First-principles data

* MgCdZn2Te4 (P-4m2), neutral cadmium-on-tellurium antisite defect (next to 2 Cd and 2 Zn), 32-atom supercell: PBEsol computed widest DOS gap near the Fermi level EF 0.790 eV, computed occupied-unoccupied gap 0.000 eV
* (110)-oriented monoclinic Cr3Se4 surface (C2/m), t_film = 7.0 Å: PBE density of states N(E) averaged over approximately EF ± 0.2 eV 0.417 states/eV per atom, near-EF spin polarization 100 %, highest spin moment of any atom 3.126 μ_B
* (001)-oriented PtSn4 surface (Ccce), t_film = 12.8 Å: PBE electron work function 4.23 eV [experiment: PtSn4 (orthorhombic PtSn4, Ccce): work function 4.7 eV (film, (010) face, photoemission secondary electron cut-off)]
* Sn4S7Se (R3m), neutral selenium-on-tin antisite defect (next to 6 S), 24-atom supercell: LDA average outward relaxation of the first-neighbor shell around the defect -0.037 angstrom, maximum host-atom displacement Δr_max 0.051 angstrom
* MgCdZn2SeTe3 (Pm): PBE bulk modulus 41 GPa
* InAs, (110) film, about 9 Å thick, with P for the outermost As: PBEsol computed Eg 0.89 eV
* (111)-oriented fluorite-type NiSi2 surface, t_film = 6.2 Å: SevenNet-l3i5 (machine-learned potential) surface energy per unit area 1.13 J/m2
* CrMnTe2 (R3m): MACE-MPA-0 (machine-learned potential) (remark: without LO-TO splitting) top zone-centre optical mode 198 cm-1
* (100)-oriented Co3Al8 surface (C2/m), t_film = 12.1 Å: LDA electron work function 4.21 eV
* D022-TiGa3 (I4/mmm), neutral Ga vacancy (site 2 of 2), 36-atom cell: PBEsol average outward relaxation of the first-neighbor shell around the defect -0.044 angstrom, maximum host-atom displacement Δr_max 0.089 angstrom
* SrZn13 (Fm-3c), gallium on the zinc site (12-fold site), 1 out of 26: PBEsol density of states N(E) averaged over approximately EF ± 0.4 eV 0.196 states/eV per atom
* GaAl3Sb2As2 (Pm): r²SCAN bulk modulus 64 GPa
* Ca2ZrTiO6 (C2/m): PBE+U (remark: doubtful: the cell and its end members may not have kept one structure) mixing enthalpy with respect to Imma CaTiO3 and Imma CaZrO3 6.562 meV/atom
* GeO2, (101) film, about 7 Å thick, with Se for the outermost O: LDA CBM depth below vacuum 4.79 eV
* GeSe, neutral missing selenium atom in a sheet, 36-atom supercell: HSE06 (remark: doubtful) ionisation energy 4.77 eV
* YSc4AlInN7 (Cm): SevenNet-0 (machine-learned potential) E_form -1.45 eV atom⁻¹
* SnSi2Ge3 (I-4m2): PBE lowest zone-centre optic mode frequency (negative when imaginary) 60.18 cm-1
* NbZrO4 (P-4m2), neutral native niobium interstitial, -2.4% biaxial (001) strain, 24-atom supercell, elemental reference states: PBEsol defect formation enthalpy ΔHf 3.35 eV
* CaTaFe4 (F-43m), hafnium on the tantalum site, 1 out of 4: PBE density of states N(E) averaged over approximately EF ± 0.4 eV 0.752 states/eV per atom, near-EF spin polarization 1.17 %, net magnetic moment of the simulation cell (spin only) 23.63 μ_B, highest spin moment of any atom 1.814 μ_B
* InAlO3 (Cm): SevenNet-0+D3(BJ) (machine-learned potential) bulk modulus 103 GPa
* CuInSSe (P3m1), zirconium on the indium site, 1 out of 9: LDA (remark: doubtful: it includes the strain energy of another functional's geometry) energy of substitution -1.01 eV
* MoWTe4 (P-6m2), sulfur on the tellurium site (next to 3 W), 1 out of 16: GLLB-SC computed widest DOS gap near the Fermi level EF 1.079 eV, computed occupied-unoccupied gap 1.079 eV
* Sn3GeSe8 (P-3m1), atomically thin sheet, layer number N = 1: HSEsol CBM depth below vacuum 5.42 eV
* Mo4GaS8 (F-43m), (001) surface, 4.8 Å film: PBEsol density of states N(E) averaged over approximately EF ± 0.2 eV 0.378 states/eV per atom, near-EF spin polarization 2.07 %, highest spin moment of any atom 0.042 μ_B